{"formula": "Li3Ba intermetallic", "sg": "P-3m1, #164", "xc": "DFT (r2SCAN)", "remark": "the magnetic order is undecided", "largest site-resolved magnetic moment [μ_B]": 0.24, "Js [T]": 0.03, "magnitude of the spin polarisation P at the Fermi energy [%]": 16, "energy advantage of parallel spin alignment over the best alternative arrangement [meV per magnetic atom]": 154}
{"formula": "BaMnS3 (barium manganese sulfide)", "sg": "P6_3/mmc, #194", "xc": "DFT (r2SCAN)", "largest site-resolved magnetic moment [μ_B]": 2.90, "Js [T]": 0.00, "energy advantage of parallel spin alignment over the best alternative arrangement [meV per magnetic atom]": -51}
{"formula": "In5Cr3O12 (indium chromium oxide)", "sg": "I2_13, #199", "xc": "r2SCAN+U", "largest site-resolved magnetic moment [μ_B]": 2.47, "Js [T]": 0.44, "energy advantage of parallel spin alignment over the best alternative arrangement [meV per magnetic atom]": 16}
{"formula": "La2Sb3Te", "sg": "P4mm, #99", "xc": "DFT (r2SCAN)", "largest site-resolved magnetic moment [μ_B]": 0.26, "Js [T]": 0.00, "magnitude of the spin polarisation P at the Fermi energy [%]": 0.0, "energy advantage of parallel spin alignment over the best alternative arrangement [meV per magnetic atom]": -12}
{"formula": "YScSe2 (yttrium scandium selenide)", "sg": "P6_3/mmc, #194", "xc": "DFT (r2SCAN)", "remark": "the magnetic order is undecided", "largest site-resolved magnetic moment [μ_B]": 0.24, "Js [T]": 0.11, "magnitude of the spin polarisation P at the Fermi energy [%]": 13, "energy advantage of parallel spin alignment over the best alternative arrangement [meV per magnetic atom]": 2}
{"formula": "Hf2SeBr5", "sg": "Amm2", "xc": "r2SCAN+rVV10", "largest site-resolved magnetic moment [μ_B]": 0.06, "Js [T]": 0.01, "magnitude of the spin polarisation P at the Fermi energy [%]": 7, "energy advantage of parallel spin alignment over the best alternative arrangement [meV per magnetic atom]": 4}
{"formula": "TiAu3", "sg": "Pmmn", "xc": "DFT (r2SCAN)", "largest site-resolved magnetic moment [μ_B]": 0.56, "Js [T]": 0.00, "magnitude of the spin polarisation P at the Fermi energy [%]": 0.0, "energy advantage of parallel spin alignment over the best alternative arrangement [meV per magnetic atom]": -23}
{"formula": "KCrThS4", "sg": "I4mm", "xc": "r2SCAN+rVV10", "largest site-resolved magnetic moment [μ_B]": 2.62, "Js [T]": 0.23, "energy advantage of parallel spin alignment over the best alternative arrangement [meV per magnetic atom]": 3}
{"formula": "RuIrO4 (ruthenium iridium oxide)", "sg": "Cmmm, #65", "xc": "DFT (r2SCAN)", "largest site-resolved magnetic moment [μ_B]": 0.50, "Js [T]": 0.00, "magnitude of the spin polarisation P at the Fermi energy [%]": 0.0, "energy advantage of parallel spin alignment over the best alternative arrangement [meV per magnetic atom]": -16}
{"formula": "Fe3Si", "sg": "Fm-3m", "xc": "DFT (r2SCAN)", "largest site-resolved magnetic moment [μ_B]": 2.65, "Js [T]": 1.72, "magnitude of the spin polarisation P at the Fermi energy [%]": 40, "energy advantage of parallel spin alignment over the best alternative arrangement [meV per magnetic atom]": 80, "measured": "ordered moment = 2.2 μB (D0_3 (AlFe3 type), for Fe, 0 K, C site), saturation magnetisation = 1.24 T"}
{"formula": "Mn3WO6 (manganese tungsten oxide)", "sg": "R3, #146", "xc": "r2SCAN+U", "largest site-resolved magnetic moment [μ_B]": 4.19, "Js [T]": 0.51, "energy advantage of parallel spin alignment over the best alternative arrangement [meV per magnetic atom]": -33, "measured": "ordered moment = 4.2 μB (Ni3TeO6-type, for Mn, 5 K, neutron powder diffraction)"}
{"formula": "Sr3Cu3ZnH (strontium copper zinc hydride)", "sg": "R3m, #160", "xc": "DFT (r2SCAN)", "largest site-resolved magnetic moment [μ_B]": 0.03, "Js [T]": 0.04, "magnitude of the spin polarisation P at the Fermi energy [%]": 12, "energy advantage of parallel spin alignment over the best alternative arrangement [meV per magnetic atom]": 11}
{"formula": "BaNb2V2O10 (barium niobium vanadium oxide)", "sg": "R-3m, #166", "xc": "DFT (r2SCAN)", "remark": "the magnetic order is undecided", "largest site-resolved magnetic moment [μ_B]": 0.49, "Js [T]": 0.10, "magnitude of the spin polarisation P at the Fermi energy [%]": 98, "energy advantage of parallel spin alignment over the best alternative arrangement [meV per magnetic atom]": 0.0}
{"formula": "Li2VCl6", "sg": "P-31m", "xc": "DFT (r2SCAN)", "largest site-resolved magnetic moment [μ_B]": 1.10, "Js [T]": 0.07, "energy advantage of parallel spin alignment over the best alternative arrangement [meV per magnetic atom]": 14}
{"formula": "VOF", "sg": "Pmn21", "xc": "r2SCAN+U", "largest site-resolved magnetic moment [μ_B]": 1.52, "Js [T]": 0.71, "energy advantage of parallel spin alignment over the best alternative arrangement [meV per magnetic atom]": 4}
{"formula": "LiSrN2 (lithium strontium nitride)", "sg": "Amm2, #38", "xc": "DFT (r2SCAN)", "remark": "the magnetic order is undecided", "largest site-resolved magnetic moment [μ_B]": 0.18, "Js [T]": 0.00, "magnitude of the spin polarisation P at the Fermi energy [%]": 0.0, "energy advantage of parallel spin alignment over the best alternative arrangement [meV per magnetic atom]": -1}
{"formula": "SrCo2SiP", "sg": "I4mm, #107", "xc": "r2SCAN+rVV10", "remark": "the magnetic order is undecided", "largest site-resolved magnetic moment [μ_B]": 0.55, "Js [T]": 0.00, "magnitude of the spin polarisation P at the Fermi energy [%]": 0.0, "energy advantage of parallel spin alignment over the best alternative arrangement [meV per magnetic atom]": -1.5}
{"formula": "Li2LaI3 (lithium lanthanum iodide)", "sg": "R-3m, #166", "xc": "DFT (r2SCAN)", "remark": "the magnetic order is undecided", "largest site-resolved magnetic moment [μ_B]": 0.07, "Js [T]": 0.01, "magnitude of the spin polarisation P at the Fermi energy [%]": 15, "energy advantage of parallel spin alignment over the best alternative arrangement [meV per magnetic atom]": 2}
{"formula": "CeTcPN", "sg": "P4/nmm, #129", "xc": "DFT (r2SCAN)", "largest site-resolved magnetic moment [μ_B]": 0.26, "Js [T]": 0.05, "magnitude of the spin polarisation P at the Fermi energy [%]": 10, "energy advantage of parallel spin alignment over the best alternative arrangement [meV per magnetic atom]": 7}
{"formula": "Cr3TiN4", "sg": "Pm-3m", "xc": "DFT (r2SCAN)", "largest site-resolved magnetic moment [μ_B]": 2.31, "Js [T]": 0.43, "magnitude of the spin polarisation P at the Fermi energy [%]": 16, "energy advantage of parallel spin alignment over the best alternative arrangement [meV per magnetic atom]": -61}
{"formula": "Li4AgI (lithium silver iodide)", "sg": "R-3m, #166", "xc": "r2SCAN+rVV10", "largest site-resolved magnetic moment [μ_B]": 0.02, "Js [T]": 0.02, "magnitude of the spin polarisation P at the Fermi energy [%]": 8}
{"formula": "EuPt3B", "sg": "P4mm", "xc": "DFT (r2SCAN)", "largest site-resolved magnetic moment [μ_B]": 6.53, "Js [T]": 0.00, "magnitude of the spin polarisation P at the Fermi energy [%]": 0.0, "energy advantage of parallel spin alignment over the best alternative arrangement [meV per magnetic atom]": -12}
{"formula": "NbSeBr", "sg": "C2/m, #12", "xc": "r2SCAN+D4", "largest site-resolved magnetic moment [μ_B]": 0.72, "Js [T]": 0.00, "energy advantage of parallel spin alignment over the best alternative arrangement [meV per magnetic atom]": -65}
{"formula": "Eu2SnBr6 (europium tin bromide)", "sg": "P-3m1, #164", "xc": "r2SCAN+rVV10", "remark": "the magnetic order is undecided", "largest site-resolved magnetic moment [μ_B]": 6.92, "Js [T]": 0.57, "energy advantage of parallel spin alignment over the best alternative arrangement [meV per magnetic atom]": 0.0}
{"formula": "MgFeO3", "sg": "R3", "xc": "r2SCAN+U", "largest site-resolved magnetic moment [μ_B]": 3.77, "Js [T]": 0.95, "energy advantage of parallel spin alignment over the best alternative arrangement [meV per magnetic atom]": 1}
{"formula": "CuF2", "sg": "Pbca", "xc": "DFT (r2SCAN)", "largest site-resolved magnetic moment [μ_B]": 0.74, "Js [T]": 0.00, "energy advantage of parallel spin alignment over the best alternative arrangement [meV per magnetic atom]": -23, "measured": "CuF2 (monoclinic distorted rutile, P21/c): ordered moment = 0.75 μB (for Cu, neutron powder diffraction)"}
{"formula": "Sc3FeC4 (scandium iron carbide)", "sg": "Immm, #71", "xc": "DFT (r2SCAN)", "largest site-resolved magnetic moment [μ_B]": 2.26, "Js [T]": 0.06, "magnitude of the spin polarisation P at the Fermi energy [%]": 4, "energy advantage of parallel spin alignment over the best alternative arrangement [meV per magnetic atom]": -42.5}
{"formula": "CuFeGa2Te4 (copper iron gallium telluride)", "sg": "P3m1, #156", "xc": "r2SCAN+rVV10", "largest site-resolved magnetic moment [μ_B]": 3.26, "Js [T]": 0.00, "magnitude of the spin polarisation P at the Fermi energy [%]": 0.0, "energy advantage of parallel spin alignment over the best alternative arrangement [meV per magnetic atom]": -250.7}
{"formula": "LaH (lanthanum hydride)", "sg": "R-3m, #166", "xc": "r2SCAN+rVV10", "largest site-resolved magnetic moment [μ_B]": 0.12, "Js [T]": 0.17, "magnitude of the spin polarisation P at the Fermi energy [%]": 21}
{"formula": "Mn2BiSb", "sg": "Pmmn", "xc": "DFT (r2SCAN)", "largest site-resolved magnetic moment [μ_B]": 4.00, "Js [T]": 0.98, "magnitude of the spin polarisation P at the Fermi energy [%]": 7, "energy advantage of parallel spin alignment over the best alternative arrangement [meV per magnetic atom]": 74}
{"formula": "MnCoGa2 intermetallic", "sg": "I4/mmm, #139", "xc": "DFT (r2SCAN)", "remark": "the magnetic order is undecided", "largest site-resolved magnetic moment [μ_B]": 3.54, "Js [T]": 0.00, "magnitude of the spin polarisation P at the Fermi energy [%]": 0.0, "energy advantage of parallel spin alignment over the best alternative arrangement [meV per magnetic atom]": -3, "measured": "MnCoGa2 (Fm-3m): saturation moment per atom = 0.335 μB (5 K, magnetometry)"}
{"formula": "Ce5Ru3Al2 intermetallic", "sg": "I2_13, #199", "xc": "DFT (r2SCAN)", "largest site-resolved magnetic moment [μ_B]": 0.72, "Js [T]": 0.21}